Within GGA-PBE, carbon-site oxygen in Hf$_{3}$CN$_{2}$ (P$\bar{3}$m1) (substitution level 1/4) is found to have a substitutional energy of -2.61 eV. Within GGA-PBE, NiCu$_{5}$ (C2/m) is found to have a formation enthalpy of 0.01 eV/atom. A sheet of Na2H6SnO6 (R-3) (2 layers) was studied in DFT-LDA (remark: doubtful: it includes the strain energy of another functional's geometry), where its cleavage energy equals 0.51 J/m2. GaAl$_{3}$N$_{3}$P(11$\bar{2}$0) surface (P3m1) (4.9 Å thin film) was studied in GGA-PBEsol, where its theoretical lowest direct bandgap equals 1.629 eV. MgHgTe$_{2}$(11$\bar{2}$0) surface (R3m) (9.2 Å thin film) was studied in DFT-LDA, where its EA equals 4.21 eV. Within GGA-PBE, Mg$_{2}$HgZnO$_{4}$ (Amm2) is found to have a formation enthalpy of -1.65 eV/atom. A neutral titanium vacancy defect in Ti$_{2}$CS MAX phase (32-atom simulation cell, with respect to the elemental phases) was studied in DFT-LDA (remark: doubtful: it includes the strain energy of another functional's geometry), where its defect formation energy equals 5.34 eV. Within GGA-PBE, a neutral native tantalum interstitial in bcc Ta (32-atom simulation cell, with respect to the elemental phases) is found to have a defect formation energy of 6.81 eV. Within HSE06@PBE, MgHgZnTe$_{3}$(100) surface (Imm2) (8.9 Å thin film) is found to have an ionization potential of 5.66 eV. A film, in (11$\bar{2}$0) orientation, of TaN (~7 Å thick, outermost Ta replaced by Nb) was studied in r²SCAN, where its work function equals 4.08 eV. Within r²SCAN, YLuAl2O6 (R32) (remark: doubtful: it includes the strain energy of another functional's geometry) is found to have a formation enthalpy of -3.56 eV/atom. Within GGA-PBE, ScAlO3 (R3c) is found to have a calculated density of 3.963 g/cm3, a nearest-neighbor distance averaged over all atoms of 1.928 Å, a unit-cell parameter a of 5.111 Å, a lattice constant c of 13.32 Å and a mean interatomic distance between scandium and its 6 nearest neighbouring atoms of 2.142 Å. When ScAlO3 (perovskite, Pnma) is measured, the density is 4.28 g/cm³. HfZr$_{2}$TiSO$_{7}$ (C2) was studied in GGA-PBE (remark: doubtful: it includes the strain energy of another functional's geometry), where its formation enthalpy equals -2.95 eV/atom. ZrSn3GeC3 (R3m) was studied in PET-MAD-S 1.6 (machine-learned potential), where its bulk elastic modulus equals 107 GPa. Silicon-site antimony in gamma-Mg$_{2}$SiO$_{4}$ (substitution level 1/4) was studied in GGA-PBEsol, where its unit-cell parameter a equals 8.243 Å, its mean dopant–neighbour distance over the 4 closest atoms equals 1.992 Å and its volumetric strain based on volume per atom equals 6.310 %. Zinc-site silver in ZnSiN$_{2}$ (P3m1) (11.1% Ag doping) was studied in GGA-PBEsol, where its unit-cell parameter a equals 3.036 Å, its lattice constant c equals 5.290 Å, its mean dopant–neighbour distance over the 4 closest atoms equals 2.149 Å and its volumetric strain based on volume per atom equals 0.914 %. Within GGA-PBEsol, a neutral lithium vacancy defect in LiMnAs (P4/nmm) (24-atom simulation cell) is found to have a mean radial displacement of the defect's first coordination shell (positive outward) of 0.008 Å and a maximum host-atom displacement of 0.033 Å. A neutral Te interstitial in ZnTe (P63mc) (36-atom cell, Te-rich) was studied in vdW-DF-C09 (remark: doubtful: it includes the strain energy of another functional's geometry), where its defect formation energy equals 2.72 eV. A sheet of Hf2Te3S3 was studied in GGA-PBE (remark: doubtful), where its work function equals 4.66 eV. Within HSE06@PBE, neutral antisite sulfur on the antimony sublattice in KSbS$_{2}$ (C2/c) (32-atom simulation cell) is found to have a theoretical largest spacing between adjacent energy levels near the Fermi level of 1.044 eV, a theoretical energy separation between the highest filled and lowest empty states of 0.922 eV, a M$_{tot}$ per cell of 1 Bohr magnetons and a largest atomic spin magnetic moment of 0.236 Bohr magnetons. In the lab, undoped KSbS2 (C2/c) shows a band gap of 1.67 eV (polycrystal, 300 K, database entry flagged as not calculated). cubic perovskite CsCaF$_{3}$ was studied in GGA-PBE, where its theoretical band gap equals 6.89 eV. Neutral antisite zirconium on the hafnium sublattice in Hf$_{2}$ZrSe$_{6}$ (C2/m) (27-atom simulation cell, with respect to the elemental phases) was studied in r²SCAN+D3(BJ), where its defect formation energy equals -0.07 eV. Within GGA-PBE, Sn2TeSe (P4/mmm) is found to have a calculated density of 6.064 g/cm3, a nearest-neighbor distance averaged over all atoms of 3.119 Å, a mean interatomic distance between tellurium and its 6 nearest neighbouring atoms of 3.121 Å and a mean interatomic distance between selenium and its 6 nearest neighbouring atoms of 3.121 Å. A sheet of BN (P-6m2) (4 layers) was studied in rev-vdW-DF2 (remark: doubtful), where its EA equals 1.74 eV. In the lab, BN (cubic, F-43m) shows an electron affinity of -0.3 eV. Ga$_{2}$TeSe (P$\bar{3}$m1) was studied in HSE06@PBE, where its theoretical lowest direct bandgap equals 1.020 eV. Measurements on GaTe0.5Se0.5 (alloy, monoclinic, C2/m) find a band gap of 1.8 eV (nanostructure, photoluminescence). The (11-20) surface of MoSi3C4 (P3m1) (6.2 Å film) was studied in revPBE, where its EA equals 4.26 eV. Au substituting for Zn (6-fold site) in Zn2TiO4 (P4322) (1 in 8) was studied in LDA+U (remark: doubtful: the k-mesh, or the interpolation on it, may be too coarse), where its M$_{tot}$ per cell equals 0.110 Bohr magnetons and its largest atomic spin magnetic moment equals 0.053 Bohr magnetons. Within r²SCAN, a neutral Nb-on-Ta antisite in TaNbP2 (Imm2) (32-atom cell, from the pure elements) is found to have a defect formation energy of -0.16 eV. A 2D form of α-GeSe (3 monolayers) was studied in r²SCAN+rVV10, where its EA equals 3.65 eV. Experiment gives GeSe (Pnma) an electron affinity of 4.27 eV (ionisation energy less the band gap). Within r²SCAN, a film, in (010) orientation, of MgZn$_{2}$S$_{3}$ (~12 Å thick ({110} of the parent cubic lattice)) is found to have an ionization potential of 6.23 eV. Within r²SCAN+D3(BJ), a 2D form of ZrSn$_{2}$S$_{6}$ (C2/m) (2 monolayers) is found to have an average electron effective mass of 0.68 mₑ. YGe$_{3}$ (Cmcm) was studied in r²SCAN, where its unit-cell parameter a equals 4.024 Å, its b-axis lattice constant equals 21.10 Å, its lattice constant c equals 3.897 Å, its calculated density equals 6.160 g/cm3, its nearest-neighbor distance averaged over all atoms equals 2.604 Å and its minimum distance between any two atoms equals 2.469 Å.